First-principles data

rMS-RPBEl run on tetragonal NbW5Mo2 in I4/mmm finished: mean density of states in a window of roughly ±0.2 eV centred on EF = 0.483 states/eV per atom
PBEsol+DMFT run on Ti2Ag2C in R-3m finished: calculated energy gap = 0.0 eV
GW (G0W0 from r2SCAN) run on tetragonal ZnIn2Se4 (zinc indium selenide) in P-42m, -2% (001) biaxial strain finished: calculated smallest valence-to-conduction band gap at the same k-point = 2.096 eV [expt.: unstrained ZnIn2Se4 (alloy, I-42m): smallest direct gap 1.82 eV]
GGA-PBEsol run on cubic perovskite SrFeO3 in Pm-3m, -3% biaxial strain in the (110) plane (remark: without LO-TO splitting) finished: ω_max(Γ) = 642 cm^-1 [expt.: unstrained SrFeO3 (cubic perovskite, Pm-3m): highest zone-centre phonon 559 cm⁻¹ (300 K, far-infrared ellipsometry)]
r2SCAN+D3(BJ)-ATM+SOC run on orthorhombic Li3Ti3Ir3SnSi2 in Imm2, +1.5% (100) biaxial strain finished: E(ε) − E(0) = 6.730 meV atom⁻¹, mean in-plane stress (negative in compression) = 5.051 GPa
GGA-PBEsol run on hexagonal LuAuO2 in P6_3/mmc finished: mean atomic volume = 15 Å^3/atom
M11 run on hexagonal ZrSiC2 in P6_3mc, -2.25% (0001) biaxial strain, out-of-plane dimension fixed finished: calculated energy gap = 5.8 eV
r2SCAN meta-GGA run on trigonal In2Ga2Sb3As in P3m1, -3% (0001) biaxial strain (remark: without LO-TO splitting) finished: ω_max(Γ) = 223 cm^-1
HSE06 hybrid DFT run on TiRuIrSn in I-4m2 finished: mean density of states in a window of roughly ±0.2 eV centred on EF = 0.233 states/eV per atom, average Fermi velocity = 7.777 10⁵ m/s
r2SCAN meta-GGA run on tetragonal TaCo2B2 in I4/mmm, -2.25% (110) biaxial strain, out-of-plane dimension fixed finished: mean density of states in a window of roughly ±0.2 eV centred on EF = 0.458 states/eV per atom, E(ε) − E(0) = 25.19 meV atom⁻¹, mean in-plane stress (negative in compression) = -20.05 GPa
GGA-PBEsol run on CuAu2Zn in I-4m2 (remark: without LO-TO splitting) finished: ω_max(Γ) = 168 cm^-1
rev-vdW-DF2 run on tetragonal Sc2CuGa in P4/mmm (remark: doubtful) finished: average Fermi velocity = 2.787 10⁵ m/s
r2SCAN+D3(BJ) run on 2H-tungsten diselenide, +0.75% (0001) biaxial strain (remark: without LO-TO splitting) finished: ω_max(Γ) = 309 cm^-1 [expt.: unstrained WSe2 (P63/mmc): highest zone-centre phonon 310 cm⁻¹ (resonant Raman scattering)]
r2SCAN+SOC run on orthorhombic Mg2Ir2Al in Immm finished: mean atomic volume = 17 Å^3/atom
GGA-PBEsol run on orthorhombic Na4Mg2Zn2Sb3As in Fmm2 finished: mean atomic volume = 26 Å^3/atom
DFT-LDA run on TiPtRhZn in I-4m2 finished: calculated energy gap = 0.0 eV